First-principles data

## Ba$_{2}$I$_{2}$O$_{2}$Zn in C2/m, No. 12, gap: HSE06, wavelength: 589, thickness: 500
an independent-particle absorption spectrum (r2SCAN+rVV10, shifted to HSE06's gap) results
calculated optical absorption edge minus bandgap: 0.08 eV
n(589 nm): 2.07
refractive-index anisotropy at 589 nm: 0.066

## BRe$_{2}$ in P$\bar{3}$m1, No. 164
r2SCANh results
E$_{form}$: 0.07 eV atom⁻¹

## ruthenium monoboride in P$\bar{6}$m2, No. 187
r2SCAN results
theoretical density: 9.20 g cm⁻³
decomposition energy ΔE$_{d}$ (compound minus competing phases): -57 meV atom⁻¹
N(E$_{F}$): 0.26 per eV per atom

## FeP$_{4}$Tc$_{2}$ in C2/m, No. 12
r2SCAN results
V/N: 13.6 Å³ per atom

## CaGa$_{2}$Zn$_{2}$ in I4/mmm, No. 139
r2SCAN results
V/N: 18.8 Å³ per atom

## Pr2MgPd4Ag2 in C2/m
a learned potential, Reuss's bound at 300 K, on a structure that the potential relaxed and DFT didn't results
MLIP-predicted bulk modulus (Reuss average) at room temperature: 89.7 GPa

## LuThP2 in P4/mmm
r2SCAN results
calculated band gap: 0.00 eV

## CaZrN2 in R-3m
PBEsol, quasi-harmonic to first order results
PBEsol coefficient of linear thermal expansion (CLTE) at room temperature, averaged over the three axes: 9.4 ×10⁻⁶ K⁻¹
PBEsol mean coefficient of linear thermal expansion (CLTE) between 300 and 1000 K: 10.6 ×10⁻⁶ K⁻¹
PBEsol Grüneisen parameter γ at room temperature: 1.90
α$_{V}$ B$_{T}$ (300 K, PBEsol): 4.79 MPa/K

## orthorhombic CaTiO3 in Pnma
r2SCAN+U results
net spin moment: 0.00 μ_B/atom

## PaOS in P4/nmm
LDA results
1/α at 30.4 nm (TDDFT): 17.6 nm
1/α at 58.4 nm (TDDFT): 9.9 nm
TD-DFT reflectivity R at λ = 30.4 nm: 2.12 %
TD-DFT reflectivity R at λ = 58.4 nm: 7.9 %
attenuation length at λ = 30.4 nm normalized to its value at λ = 58.4 nm: 1.8

## Ba2SrNbO6H in P2_1, #4
r2SCAN results
electronic part of the relative permittivity at the r²SCAN level: 3.82

## CaGa$_{2}$P$_{2}$ in P6$_{3}$/mmc, No. 194
HSE06 results
calculated band gap: 0.73 eV

## AlB2-type lutetium disilicide
r2SCAN+rVV10 results
V/N: 17.8 Å³ per atom
observed: volume 16.44 Å³/atom (diffraction)

## In2Te5(I) in Cc
r2SCAN+rVV10 results
theoretical density: 5.86 g cm⁻³
decomposition energy ΔE$_{d}$ (compound minus competing phases): -11 meV atom⁻¹
E$_{coh}$ per atom: 2.85 eV atom⁻¹

## ordered Ba$_{0.5}$Sr$_{0.5}$Cu in P$\bar{6}$m2, No. 187
r2SCAN+rVV10 results
E$_{form}$: -0.03 eV atom⁻¹

## aluminium tantalate in P2/c, No. 13
PBEsol results
calculated E$_{g}$^dir: 3.91 eV

## TcRu2RhB6 in P-6m2
r2SCAN results
decomposition energy ΔE$_{d}$ (compound minus competing phases): 30 meV atom⁻¹
N(E$_{F}$): 0.25 per eV per atom

## AuBaHS in R3m, No. 160, element: Ba
a learned potential, harmonic, on a structure that the potential relaxed and DFT didn't results
frequency of the softest zone-centre optic mode with a machine-learning interatomic potential (negative when imaginary): 75 cm-1
highest Γ-point phonon frequency without LO-TO splitting (machine-learning potential): 2062 cm-1
minimum phonon frequency over cell-doubling q-points with a machine-learned interatomic potential (negative values denote imaginary frequencies): 3 cm-1
most negative phonon frequency (MLIP, 0 if no imaginary modes): 0 cm-1
highest phonon frequency from a machine-learned interatomic potential: 2086 cm-1
average phonon frequency from a machine-learning interatomic potential: 382 cm-1

## ordered Cs$_{0.2}$Rb$_{0.6}$Na$_{0.2}$H in R3m, No. 160
r2SCAN+rVV10 results
V/N: 24.4 Å³ per atom

## Ba$_{4}$F$_{7}$Sb$_{3}$Te$_{5}$ in P3m1, No. 156
r2SCAN+rVV10 results
E$_{form}$: -2.47 eV atom⁻¹

## Li2BeH4 in Fd-3m
r2SCAN results
V/N: 7.4 Å³ per atom
observed: Li2BeH4 (P21/c): volume 8.76 Å³/atom (293 K, diffraction)

## CuLiO$_{2}$ in C2/m, No. 12
HSE06 results
calculated band gap: 2.31 eV

## LiNbSi2O7·3H2O in P1
HSE06 results
calculated band gap: 5.41 eV

## BaHg$_{2}$I$_{2}$ in P$\bar{3}$m1, No. 164
r2SCAN+rVV10 results
calculated band gap: 1.16 eV